Crystal, Symmetry, Theory, Volume [Å³/atom], measured
CuAl2-type Ta2Ni, -, EAM (force field), 15, volume = 15.69 Å³/atom (diffraction)
HfZr3CN2, Imm2, r2SCAN+SOC, 14, -
Ir2Pt, I4/mmm, DFT-PBEsol, 14, -
GaAl5P6, Pmm2, DFT-PBEsol, 20, -